Calculations on ordered AlP0.4As0.6 in Imm2, No. 44 with r2SCAN yield a V/N of 21.9 Å^3/atom. Calculations on In6As2PSb3 in P31m with PBE yield a V/N of 32.4 Å^3/atom. With PET-MAD-S 1.6 (machine-learned potential), we obtain for simple cubic germanium a V/N of 19.1 Å^3/atom. In the lab, Ge (Fd-3m) shows a volume of 22.63 Å³/atom (diffraction). With MACE-MPA-0 (machine-learned potential), we obtain for Y2Sc3AlN6 in C2/m a V/N of 12.1 Å^3/atom. With PBE+D3(BJ), we obtain for VMoSe4 in P-6m2, No. 187 a V/N of 19.5 Å^3/atom. With PBEsol, we obtain for Zr3CN2 in P-3m1 a V/N of 12.1 Å^3/atom. Calculations on ordered Al0.5In1.5O3 in R3, No. 146 (R3 ordering, 50% unlike pairs) with r2SCAN yield a V/N of 11.6 Å^3/atom. Calculations on Nb3CN2 in C2/m, No. 12 (biaxial ε∥ = -1.5%, (001) plane) with PBE yield a V/N of 10.9 Å^3/atom. With PET-OMat-S (machine-learned potential), we obtain for Fe3Co4Ni2Si3 in P-3m1 a V/N of 11.1 Å^3/atom. Calculations on ordered AlSe0.5S0.5 in Pmn21, No. 31 with PBEsol yield a V/N of 24.2 Å^3/atom. With SCAN, we obtain for Ca3PbSe4 in Pmmm, No. 47 a V/N of 26.9 Å^3/atom. With PBE, we obtain for AuGaTe2 in P4/nmm, No. 129 (biaxial ε∥ = +1.5%, (001) plane) a V/N of 25.4 Å^3/atom.